{"compound": "MgCdTe2 (11-20) surface", "space_group": "R3m", "system": "9.3 Å thick", "method": "LDA", "remark": "doubtful: it includes the strain energy of another functional's geometry", "γ_surf [J m⁻²]": 0.43}
{"compound": "sinoite (disilicon dinitride oxide)", "system": "(110) facet, 4.7 Å thick", "method": "HSE06@PBE", "ionisation energy [eV]": 7.73}
{"compound": "MoNi", "space_group": "P4/mmm", "system": "(101) surface, 12.8 Å film", "method": "PBE", "work function Φ [eV]": 4.84}
{"compound": "L10 PtPd", "system": "neutral missing platinum atom, -0.75% biaxial strain in the (001) plane, 32-atom supercell", "method": "PBE", "average displacement of first-nearest-neighbor atoms away from the defect site [angstrom]": -0.044, "maximum host-atom displacement Δr_max [angstrom]": 0.064}
{"compound": "SrBiS2F", "system": "neutral missing fluorine atom in a sheet, cell size N_atoms = 20", "method": "PBEsol", "remark": "doubtful", "work function Φ [eV]": 3.52}
{"compound": "sudburyite (palladium monoantimonide)", "method": "PBEsol", "average DOS within approximately ±0.2 eV of the Fermi level [states/eV per atom]": 0.466}
{"compound": "diamond cubic Si", "space_group": "Fd-3m", "system": "neutral F interstitial, 32-atom cell, from the pure elements", "method": "PBE", "energy of formation [eV]": -1.36}
{"compound": "Cd3Hg3Se2STe3", "space_group": "Cm", "system": "neutral Te-on-Hg antisite (site 2 of 2), 36-atom cell", "method": "r2SCAN", "remark": "doubtful", "total magnetic moment per cell [μ_B]": 0.000}
{"compound": "hafnium orthosilicate (010) surface", "space_group": "Cmmm", "system": "13.0 Å thick", "method": "LDA", "ionisation energy [eV]": 7.53}
{"compound": "Sc3Al2N5", "space_group": "C2/m", "method": "PBEsol", "computed Eg^dir [eV]": 1.370}
{"compound": "MoSeTe", "space_group": "P-6m2", "system": "neutral missing molybdenum atom (next to 6 Te), cell size N_atoms = 24", "method": "rev-vdW-DF2", "average displacement of first-nearest-neighbor atoms away from the defect site [angstrom]": -0.097, "maximum host-atom displacement Δr_max [angstrom]": 0.106}
{"compound": "VNbN2 (11-20) surface", "space_group": "P-6m2", "system": "8.5 Å thick", "method": "LDA", "remark": "doubtful", "work function Φ [eV]": 3.91}
{"compound": "anti-CdI2-type dititanium monoxide (10-10) surface", "space_group": "P-3m1", "system": "5.2 Å thick", "method": "PBE", "work function Φ [eV]": 3.56}
{"compound": "In2AlSb3", "space_group": "P3m1", "method": "HSE06@PBE", "computed Eg^dir [eV]": 0.786}
{"compound": "Si2CGe (11-20) surface", "space_group": "P3m1", "system": "6.8 Å thick", "method": "PBEsol", "mean NN distance [angstrom]": 1.996, "slab thickness between the outermost nuclei [angstrom]": 6.788, "minimum atomic pair distance r_min [angstrom]": 1.825}
{"compound": "AgZn3 (11-20) surface", "space_group": "P-6m2", "system": "4.3 Å thick", "method": "PBE", "work function Φ [eV]": 4.05}
{"compound": "trigonal tellurium", "space_group": "P3221", "method": "PET-MAD-S 1.6 (machine-learned potential)", "mean atomic volume [A^3/atom]": 36.5, "expt.": "volume = 33.99 Å³/atom (diffraction)"}
{"compound": "Hf3SiO8 (010) surface", "space_group": "Cmmm", "system": "9.9 Å thick", "method": "BLYP", "ionisation energy [eV]": 6.81}
{"compound": "Hf3Zr3N4O6", "space_group": "Cm", "method": "HSE06@PBE", "computed largest eigenvalue gap in the neighborhood of the Fermi level [eV]": 4.316, "computed energy gap between occupied and unoccupied states [eV]": 4.316}
{"compound": "VCoCr2Cl12", "system": "sheet", "method": "LDA", "magnetic moment [μB per atom]": 0.50}
{"compound": "Na3Li5Se4", "space_group": "P-43m", "method": "PBE+D3", "harmonic average of the effective mass of holes over crystal directions [m₀]": 0.701}
{"compound": "AuInSn (10-11) surface", "space_group": "R-3m", "system": "8.0 Å thick", "method": "PBE", "average DOS within approximately ±0.2 eV of the Fermi level [states/eV per atom]": 0.336}
{"compound": "Nb3S4", "space_group": "P63/m", "method": "PBEsol", "enthalpy of formation [eV atom⁻¹]": -1.26}
{"compound": "PbCdSeTe (11-20) surface", "space_group": "R3m", "system": "8.7 Å thick", "method": "revTPSS", "ionisation energy [eV]": 5.16}